Calculated properties

zinc-blende GaAs (F-43m), -1.5% biaxial strain in the (111) plane
functional: GGA-PBE
atomic volume: 23.2 A^3/atom
experiment: unstrained GaAs (F-43m): volume 22.59 Å³/atom (diffraction)

pyrite iron disulphide (Pa3̄)
functional: GGA-PBEsol
atomic volume: 12.6 A^3/atom
experiment: volume 13.24 Å³/atom (diffraction)

marcasite-type RuAs2 (Pnnm), +1% biaxial strain in the (001) plane
functional: GGA-PBEsol
atomic volume: 16.8 A^3/atom
experiment: unstrained RuAs2 (Pnnm): volume 16.61 Å³/atom (diffraction)

zinc-blende BeS (F-43m)
functional: PET-MAD-S 1.6+D3(BJ) (machine-learned potential)
atomic volume: 14.2 A^3/atom

Li₂RhGa (F4̄3m)
functional: DFT-LDA
atomic volume: 12.6 A^3/atom
experiment: volume 13.72 Å³/atom (diffraction)

cadmium(II) telluride, at p = 4 GPa
functional: GGA-PBEsol
atomic volume: 31.6 A^3/atom
experiment: CdTe (F-43m) at ambient pressure: volume 34.01 Å³/atom (diffraction)

Ga₃AlSb₄ (P4̄3m)
functional: GGA-PBEsol
atomic volume: 28.8 A^3/atom

cubic boron monoarsenide (F4̄3m)
functional: PBE+D2
atomic volume: 13.7 A^3/atom
experiment: volume 13.63 Å³/atom (diffraction)

K (Fm-3m)
functional: PET-OMAD-S (machine-learned potential)
atomic volume: 71.0 A^3/atom
experiment: K (Im-3m): volume 75.62 Å³/atom (diffraction)

Zn₃S₂Se (I4̄m2)
functional: GGA-PBEsol
atomic volume: 20.3 A^3/atom

cubic dilithium sulfide
functional: PET-OMat-S (machine-learned potential)
atomic volume: 15.4 A^3/atom
experiment: volume 15.62 Å³/atom (diffraction)

HfAlCN (P3m1)
functional: GGA-PBE
atomic volume: 11.3 A^3/atom

YRh2Ge2 (I4/mmm)
functional: GGA-PBEsol
atomic volume: 17.1 A^3/atom
experiment: volume 17.18 Å³/atom (diffraction)

rutile ruthenium oxide, under uniaxial strain of +1% in the [110] direction
functional: GGA-PBE
atomic volume: 10.7 A^3/atom
experiment: unstrained RuO2 (P42/mnm): volume 10.46 Å³/atom (diffraction)

rhodium aluminide (P6₃/mmc)
functional: PET-OMat-S (machine-learned potential)
atomic volume: 14.2 A^3/atom

hcp elemental cadmium
functional: revPBE+D3(BJ)
atomic volume: 20.9 A^3/atom
experiment: volume 21.59 Å³/atom (diffraction)

rock-salt niobium(IV) carbide (Fm3̄m), at p = 7.5 GPa
functional: GGA-PBE
atomic volume: 11.2 A^3/atom
experiment: NbC (Fm-3m) at ambient pressure: volume 11.16 Å³/atom (diffraction)

InAuPdSb (P3m1)
functional: PET-OMat-S (machine-learned potential)
atomic volume: 22.2 A^3/atom

rock-salt SrSe (Fm-3m), -1.5% biaxial strain in the (001) plane
functional: GGA-PBEsol
atomic volume: 29.1 A^3/atom
experiment: unstrained SrSe (Fm-3m): volume 30.23 Å³/atom (diffraction)

rock-salt titanium(IV) carbide (Fm3̄m), -1.2% (001) biaxial strain
functional: MACE-MPA-0 (machine-learned potential)
atomic volume: 10.0 A^3/atom
experiment: unstrained TiC (Fm-3m): volume 10.13 Å³/atom (diffraction)

calcite (calcium carbonate), at p = 5 GPa
functional: GGA-PBEsol
atomic volume: 11.5 A^3/atom
experiment: CaCO3 (R-3c) at ambient pressure: volume 12.20 Å³/atom (diffraction)

MgZnSe2 (Cm)
functional: PBE+D3
atomic volume: 24.9 A^3/atom

aluminium
functional: r²SCAN
atomic volume: 15.9 A^3/atom
experiment: volume 16.41 Å³/atom (diffraction)

layered α-lithium metaaluminate
functional: DFT-LDA
atomic volume: 7.8 A^3/atom
experiment: LiAlO2 (P41212): volume 10.43 Å³/atom (345 K, diffraction)

cadmium metaarsenate (P3̄1m), at p = 6 GPa
functional: PET-OMat-S (machine-learned potential)
atomic volume: 11.1 A^3/atom
experiment: CdAs2O6 (P-31m) at ambient pressure: volume 10.91 Å³/atom (293 K, diffraction)

LaRh3B2 (P6/mmm)
functional: r²SCAN
atomic volume: 13.7 A^3/atom
experiment: volume 13.63 Å³/atom (diffraction)

L12 ScPt3 (Pm-3m)
functional: DFT-LDA
atomic volume: 15.0 A^3/atom
experiment: volume 15.50 Å³/atom (diffraction)

L21 HfPd₂Al, at p = 16 GPa
functional: DFT-LDA
atomic volume: 14.5 A^3/atom

body-centered tetragonal indium metal, under uniaxial strain of +1.2% in the [100] direction
functional: PBE+D3
atomic volume: 26.6 A^3/atom
experiment: unstrained In (I4/mmm): volume 26.14 Å³/atom (diffraction)

CdZn₂Sb₂ (P3̄m1)
functional: PBE+D3(BJ)
atomic volume: 23.8 A^3/atom

SiSn (P6̄m2)
functional: GFN1-xTB (tight binding)
atomic volume: 27.2 A^3/atom

hexagonal La2O3 (P-3m1), -0.5% uniaxial strain along [11-20]
functional: PET-MAD-S 1.6 (machine-learned potential)
atomic volume: 16.3 A^3/atom
experiment: unstrained La2O3 (Ia-3): volume 18.62 Å³/atom (diffraction)